{"compound": "Mo2V2C3", "space_group": "R3m", "system": "at 16 GPa", "method": "PBEsol+DMFT", "calculated band gap [eV]": 0.00}
{"compound": "ordered In0.75Al0.25Sb", "space_group": "Pmm2, #25", "method": "DFT (r2SCAN)", "calculated band gap [eV]": 0.46}
{"compound": "Co2B", "space_group": "I4/mcm, #140", "system": "under 2.5 GPa", "method": "DFT (PBEsol)", "calculated band gap [eV]": 0.00, "experimental value": "Co2B (I4/mcm) at ambient pressure: band gap 0 eV (a metal, no gap)"}
{"compound": "alpha-alane (AlH3)", "system": "under 15 GPa", "method": "HSE06@PBE", "calculated band gap [eV]": 3.90, "experimental value": "AlH3 (R-3c) at ambient pressure: optical gap 3.72 eV (powder, UV-vis diffuse reflectance absorption edge)"}
{"compound": "C4H10N2O4", "space_group": "P212121, #19", "method": "DD-r²SCANH", "calculated band gap [eV]": 9.11, "experimental value": "optical gap 5.1 eV (single crystal, UV-vis absorbance and diffuse reflectance edge)"}
{"compound": "PbCd2HgSe4", "space_group": "Fmm2, #42", "method": "hybrid DFT (HSE06)", "calculated band gap [eV]": 1.77}
{"compound": "Mg2Cu4SiGeS6Se2", "space_group": "Cm, #8", "system": "under 5 GPa", "method": "hybrid DFT (HSE06)", "calculated band gap [eV]": 2.30}
{"compound": "Hf2Ti2In", "space_group": "Pmmm", "system": "+1% biaxial strain in the (001) plane", "method": "HLE17", "calculated band gap [eV]": 0.00}